Computed values

According to GGA-PBE, the (100) surface of HfTiO4 in Pmn21 (3.9 Å film) has a conduction band minimum below the vacuum level of 3.3 eV.
At the GGA-PBEsol level, NaTlGa2Te4 in I422 shows a mass per unit volume of 6.392 g/cm³, a mean distance to the closest neighbouring atom of 2.837 Å, a unit-cell parameter a of 8.206 Å, a c lattice constant of 6.769 Å, a mean interatomic distance between thallium and its 10 nearest neighbouring atoms of 3.450 Å and a mean interatomic distance between sodium and its 10 nearest neighbouring atoms of 3.450 Å.
According to PET-OMat-S (machine-learned potential), the point defect B_Si in GeSiO₄ in Cmmm, orthorhombic (1-in-4 replacement) has a substitution energy of 4.9 eV.
At the PBE+D3 level, the (11-20) surface of In2PSb in P3m1 (6.7 Å film) shows a calculated bandgap of 0.7 eV.
According to r2SCAN meta-GGA, a (0 0 1) slab of SrAg₂Hg in Cmcm, orthorhombic (film 11.3 angstroms in thickness) (remark: doubtful: it includes the strain energy of another functional's geometry) has a surface energy per unit area of 0.8 J/m^2.
According to HSE06@PBE, a (0 1 0) slab of SnGe₂STe₂ in Cm, monoclinic (film 4.2 angstroms in thickness) has a calculated bandgap of 1.5 eV.
According to PET-MAD-S 1.6 (machine-learned potential), the point defect Va_Te× (site 3 of 5) in Hg₄ZnTe₅ in Cm, monoclinic (vs. pure elements, 30 atoms/cell) has a defect formation energy of 1.6 eV.
According to LAK, the (110) surface of MgCrO4 in I41/amd (9.4 Å film) (remark: doubtful: it includes the strain energy of another functional's geometry) has a surface energy per unit area of 0.7 J/m^2.
According to GGA-PBE, the point defect Al_Cd in CdSnAs₂ in R3̄m, rhombohedral (1-in-7 replacement) has an average DOS within approximately ±0.4 eV of the Fermi level of 0.479 states/eV per atom.
According to LDA (VWN), a sheet of 3R-MoTe2 in R3m (1 layer) has a calculated bandgap of 1.1 eV. Experimentally, MoTe2 (P63/mmc) has an optical gap of 1.15 eV (film, 2 layers, 2 K, photoluminescence).
According to DFT-LDA, a sheet of NiBr₂ in R3̄m, rhombohedral (layer count 3) has a cleaving energy of 0.2 J/m^2.
At the GGA-PBE level, the point defect Va_W× in WMoC in I4̄m2, tetragonal (supercell of 30 atoms) shows an average DOS within approximately ±0.4 eV of the Fermi level of 0.499 states/eV per atom.
According to GGA-PBEsol, a (0 1 0) slab of SnSi₃CGe₃ in Cm, monoclinic (film 5.8 angstroms in thickness) has a WF of 4.8 eV.
According to GGA-PBE, In₄AlGaAs₆ in C222, orthorhombic has a mean interatomic distance between aluminum and its 4 nearest neighbouring atoms of 2.520 Å.
At the PET-OMat-S (machine-learned potential) level, the point defect Ag_As in Ba₃LaAs₂ in C2/m, monoclinic (1-in-10 replacement) shows a substitution energy of 2.7 eV.
At the GGA-PBE level, the point defect Co_Fe× (next to 2 Co and 10 Ni) in Fe₃CoNi₈ in Cmmm, orthorhombic (supercell of 24 atoms) shows an average outward relaxation of the first-neighbor shell around the defect of -0.009 Å and a largest atomic shift in the host crystal of 0.016 Å.